At the PET-OMat-S (machine-learned potential) level, monoclinic Nb3Ru3SnGeSi2 (Pm) shows a min. optical phonon freq. at Γ (imag. as negative) of 81.27 cm^-1.

At the WC level, tetragonal rutile VO2 ((001) in-plane biaxial strain of +1.2%) shows an electronic DOS in a window of about ±0.2 eV centered on the Fermi energy of 0.516 states/eV per atom, a spin polarisation in the vicinity of the Fermi level of 95.89 % and a maximum spin magnetic moment on a single atom of 1.040 μB.

At the PBEsol level, hexagonal Cu2OSe (P-6m2) shows an average volume per atom of 15.3 Å³/atom.

At the HSE06 level, a two-dimensional (2D) nanosheet of InTe shows a calculated VBM–CBM gap of 2.00 eV.

At the PBEsol level, TaNb4N5 (P-6m2) (+2.4% biaxial strain in the (11-20) plane) shows a calculated VBM–CBM gap of 0.00 eV.

At the PBE level, monoclinic BiSbSe3 (C2) shows a calculated VBM–CBM gap of 0.71 eV.

According to rigid-ion Morse (force field), rutile SnO2 (P42/mnm) (+3.6% biaxial strain in the (001) plane, other dimensions held) has an energy difference ΔE with respect to the unstrained lattice of 42.36 meV atom⁻¹ and an average in-plane stress (tensile positive) of 14.30 GPa.

At the PBEsol level, Ba2TiRuO6 (P4/mmm) shows an average volume per atom of 12.5 Å³/atom.

At the SevenNet-l3i5 (machine-learned potential) level, VFe3N (Pm-3m) shows an E_form of -0.18 eV atom⁻¹.

At the PET-OMAD-S+D3(BJ) (machine-learned potential) level, HfSnS4 (P-3m1) (-1.6% uniaxial strain along [11-20]) shows an energy difference ΔE with respect to the unstrained lattice of 2.123 meV atom⁻¹ and a uniaxial stress σ (positive in tension) of -2.106 GPa.

At the SevenNet-0 (machine-learned potential) level, trigonal Hg2Zn2S3Se (P3m1) shows an average volume per atom of 24.3 Å³/atom.

At the rSCAN level, tetragonal SrCaFe2Bi4 (P4mm) (remark: not the ground state; doubtful: it includes the strain energy of another functional's geometry) shows an E_form of -0.24 eV atom⁻¹.

At the PBEsol level, hexagonal Ti4MoN3 (P63/mmc) shows an electronic DOS in a window of about ±0.4 eV centered on the Fermi energy of 0.597 states/eV per atom.

In the lab, LuN (Fm-3m) shows a volume of 13.53 Å³/atom (diffraction). At the PBE+D3(BJ) level, LuN (Fm-3m) shows an average volume per atom of 13.2 Å³/atom.

As measured, unstrained SiO2 (phase not stated) has a band gap of 8.6 eV (bulk). According to HSE06@PBE, SiO2 (P6322) (+1.2% biaxial strain in the (10-10) plane) has a calculated VBM–CBM gap of 7.20 eV.

According to PBE, MgCoO2 (R3m) (remark: not the ground state) has an E_form of -1.64 eV atom⁻¹.